Computed values

formula & space group & case & method & remark & volume per atom [A^3/atom] & experiment \\
\hline
ZrTiSe3Te & P21/m, no. 11 & - & rev-vdW-DF2 & - & 24.4 & - \\
magnetite (iron(II,III) oxide) & Fd-3m, no. 227 & -0.8% (001) biaxial strain & SevenNet-0 (machine-learned potential) & - & 11.1 & unstrained Fe3O4 (Fd-3m): volume = 10.57 Å³/atom (diffraction) \\
TiHI & P63/mmc, no. 194 & - & DFT-PBE & - & 24.9 & - \\
Lu3AlN & Pm-3m, no. 221 & - & MACE-MPA-0 (machine-learned potential) & - & 20.0 & - \\
CaWO4 & I41/a & -1% biaxial strain in the (001) plane & DFT-PBE & - & 13.3 & unstrained CaWO4 (I41/a): volume = 13.03 Å³/atom (diffraction) \\
SrLi2Ga & R-3m & - & DFT-r2SCAN & - & 24.4 & - \\
PdPtGeSi & Pmn21, no. 31 & - & PET-OMat-S (machine-learned potential) & - & 16.0 & - \\
cubic barium zirconate & - & +1.6% (110) biaxial strain & rigid-ion Morse (force field) & - & 15.1 & unstrained BaZrO3 (Pm-3m): volume = 14.73 Å³/atom (diffraction) \\
SnSi2CGe2 & P3m1, no. 156 & at p = 2 GPa & rev-vdW-DF2 & - & 17.9 & - \\
PbZnSeTe & P3m1 & - & DFT-PBE & - & 34.8 & - \\
WMoN2 & Pmc21, no. 26 & -2.4% (010) biaxial strain & WC & - & 9.8 & - \\
K2ClI & P4/mmm & at 1 GPa & DFT-PBEsol & - & 30.2 & - \\
Pt2GeSi & Pmn21, no. 31 & - & DFT-PBE & - & 16.1 & - \\
NiAg3 & P4/mmm, no. 123 & - & PET-OMat-S (machine-learned potential) & - & 15.9 & - \\
rock-salt HfN & Fm-3m & - & revTPSS & - & 11.5 & volume = 11.53 Å³/atom (diffraction) \\
Nb2WMoO8 & Cmm2, no. 35 & - & DFT-PBE & - & 11.6 & - \\
LaRh2InPb & I4mm & - & DFT-PBE & - & 23.7 & - \\
AuAlTe2 & P-3m1, no. 164 & - & DFT (LDA) & - & 23.3 & - \\
Ti3Ta3Ru4Cu2 & P-3m1, no. 164 & - & DFT-r2SCAN & - & 14.9 & - \\
CaGd2Se4 & Pnma, no. 62 & - & PBE+U & - & 27.9 & - \\
K2PtC2 & P-3m1 & +1% biaxial strain in the (0001) plane & DFT-PBEsol & - & 23.9 & - \\
Mg2Cu & P6222 & - & DFT-PBEsol & - & 17.6 & Mg2Cu (Fddd): volume = 18.22 Å³/atom (diffraction) \\
V4CP2 & P-62m, no. 189 & [11-20] axis strained uniaxially by -1.5% & DFT-PBE & - & 11.8 & - \\
WMoSe4 & Pmmn, no. 59 & [010] axis strained uniaxially by +0.5% & PBE+D3(BJ) & - & 19.9 & - \\
cadmium selenate (CdSeO4) & Cmcm, no. 63 & [100] axis strained uniaxially by +2.25% & DFT-PBE & - & 15.2 & - \\
IrMnO4 & Cmmm & - & RPBE & not the ground state & 10.5 & - \\
α-PbO2-type germanium dioxide & Pbcn, no. 60 & - & vdW-DF & - & 10.0 & GeO2 (P42/mnm): volume = 9.21 Å³/atom (diffraction) \\
Heusler Co2MnGa & Fm-3m, no. 225 & - & DFT-PBEsol & - & 11.2 & - \\
CoNiCuAl3 & Cmcm & at 6 GPa & DFT-r2SCAN & - & 11.8 & - \\
Cd4SeSTe2 & Pm, no. 6 & -1.2% (001) biaxial strain & PET-OMat-S (machine-learned potential) & - & 31.7 & - \\
Ge2Si & C2/m, no. 12 & at p = 4 GPa & DFT (LDA) & - & 20.1 & - \\
MgCdTe2 & R3m & - & DFT-PBEsol & - & 33.6 & - \\